r²SCAN gives ZnCdSSe (space group Pm) (uniaxially strained by -1% along [010]) a conduction-band effective mass of 0.14 m₀.
GGA-PBE gives a 2D sheet of SnPtS4 (at the lattice parameters of SnPtSe4) an electron affinity (EA) of 4.9 eV.
PBE+D3(BJ) gives Sn3S4Se2 (space group P-3m1) (biaxial ε_∥ = +0.75%, (0001) plane) a V/N of 24 Å^3/atom.
GGA-PBE gives VSeTe (space group P-3m1) a largest on-site spin moment of 1.141 Bohr magnetons.
PBE+U gives CsNiAsO4 (space group Pna21) a largest on-site spin moment of 1.800 Bohr magnetons.
PBE+D3(BJ) gives InAlPSb (space group P3m1) (remark: doubtful: the gap is so narrow that the bands may be crossed or inverted) a theoretical energy gap of 0.1 eV.
GGA-PBE predicts that Ca4InBi (space group P4mm) has a near-Fermi-level density of states (DOS, window half-width ≈ 0.2 eV) of 0.739 states/eV per atom.
PET-OMat-S (machine-learned potential) gives B2Al2P3As (space group Amm2) an arithmetic mean of the Voigt and Reuss shear moduli of 68.45 GPa, a modulus of elasticity (Hill average) of 169.0 GPa, a Hill-averaged Poisson ratio of 0.234, an empirical-model Hv of 10.34 GPa, a speed of sound (longitudinal, polycrystalline) of 8.063 km s⁻¹ and a transverse elastic wave velocity in the polycrystal of 4.748 km s⁻¹.
r2SCAN+rVV10 predicts that GeSb2S4 (space group R3m) (remark: doubtful: the gap is so narrow that the bands may be inverted) has a conduction-band effective mass of 0.28 m₀.
GGA-PBE predicts that SrPtAs (space group P63/mmc) (uniaxially strained by -1.2% along [1-100]) (remark: without LO-TO splitting) has a highest optical phonon frequency at Γ of 212 cm^-1.
Experimentally, AlSb (F-43m) has a volume of 28.86 Å³/atom (diffraction). LDA predicts that AlSb (space group R-3m) has a V/N of 22 Å^3/atom.
PBEsol+D3(BJ) gives SnAl2 (space group Immm) a near-Fermi-level density of states (DOS, window half-width ≈ 0.2 eV) of 0.451 states/eV per atom and a mean carrier speed at the Fermi energy of 13.89 10⁵ m/s.
MACE-MPA-0 (machine-learned potential) gives ScGaO3 (space group C2/m) a frequency of the lowest Γ-point optical mode (negative values denote imaginary frequencies) of 95.43 cm^-1.
r2SCAN+D3(BJ) predicts that PbI4 (space group P-43m) has a mass per unit volume of 5.289 g/cm3, an average nearest-neighbor distance ⟨d_NN⟩ of 2.799 Å, a cell parameter a of 6.077 Å and a Pb-site bond length averaged over the 4 nearest neighbours of 2.799 Å.
GGA-PBE predicts that RhCo2 (space group P-6m2) (uniaxially strained by -2% along [0001]) has a total magnetic moment per atom of 1.4 Bohr magnetons per atom.
optB88-vdW gives cubic Rb2KInF6 a theoretical energy gap of 5.5 eV.
GGA-PBEsol gives Ta4C3Si (space group P63/mmc) a V/N of 12 Å^3/atom.
r²SCAN gives hexagonal WN (space group P-6m2) (biaxial ε_∥ = +1.5%, (0001) plane) a near-Fermi-level density of states (DOS, window half-width ≈ 0.2 eV) of 0.483 states/eV per atom, a mean carrier speed at the Fermi energy of 7.294 10⁵ m/s, an E(ε) − E(0) of 8.842 meV/atom and an avg. in-plane stress (+ = tension) of 9.527 GPa.
r²SCAN predicts that PbCaTi2O6 (space group I-42m) has a heat of formation of -3.0 eV per atom.
HSE gives CdZn7O8 (space group Amm2) a theoretical energy gap of 2.1 eV.
GGA-PBE predicts that SnWO5 (space group Pm) (16 GPa) has a maximum first-shell O–neighbour separation r_max of 2.113 Å and a ΔV/V_0 of -12.60 %.
GGA-PBEsol predicts that Ni8Ge3Si (space group Imm2) has a V/N of 11 Å^3/atom.
GGA-PBE gives In2AlP2Bi (space group P3m1) a theoretical energy gap of 0.0 eV.
PBE+D3(BJ) gives TaWMo2Se8 (space group Pmm2) (+2.25% biaxial strain in the (010) plane) a V/N of 21 Å^3/atom.